According to PBE0@PBE, HfZrO4 (HZO) (space group Pc, monoclinic) has a calculated smallest direct gap of 6.486 eV. According to PET-OMat-S (machine-learned potential), MnFeSb (space group P4/nmm) has an elastic constant C44 of 23.37 GPa and a highest zone-centre vibration of the computed cell of 252.0 cm⁻¹. According to GFN1-xTB (tight binding), Ti2CaO4 (space group Cmcm, orthorhombic) has a calculated band gap of 0.0 eV. At the HSE06 level, SnAg2F6 (space group P-31m, trigonal) shows a calculated band gap of 3.2 eV. According to PBE, MoW5 (space group Cmmm, orthorhombic) ([100] axis strained uniaxially by -1%) (remark: doubtful: the k-mesh, or the interpolation on it, may be too coarse) has a density of states within about 0.2 eV of the Fermi level of 0.504 states/eV per atom. According to PBE+U, CrCuAg6F12 (space group R-3, rhombohedral) has a magnetic moment of 0.1 μB/atom. According to PBE, GeSn5N8 (space group F-43m, cubic) has an electron effective mass of 0.09 m_e. At the RPBE level, In2Ba (space group P4/nmm, tetragonal) ([110] axis strained uniaxially by -4.5%) shows a uniaxial stress, positive in tension of -2.065 GPa. Experiment gives LiBeP (P4/nmm) a volume of 13.15 Å³/atom (diffraction). At the PET-OMat-S (machine-learned potential) level, LiBeP (space group P4/nmm) shows a volume of 13 Å³/atom. According to PET-OMat-S (machine-learned potential), ZrHf3N4 (space group C2/m, monoclinic) has a lowest optical phonon at the zone centre (negative if imaginary) of 113.8 cm⁻¹. In experiments on SiO2 (amorphous), the electron mass is 0.5 m_e (film, tunnelling effective mass, thermally grown thin oxide, Fowler-Nordheim tunnelling). According to r2SCAN, alpha-cristobalite SiO2 (space group P41212) (+2.4% uniaxial strain along [100]) has an electron effective mass of 0.54 m_e. At the PBEsol level, Al2ZnNiZr2 (space group C2/m, monoclinic) shows a shortest distance from Zr to its first shell of neighbours of 2.818 Å and a longest distance from Zr to its first shell of neighbours of 3.381 Å.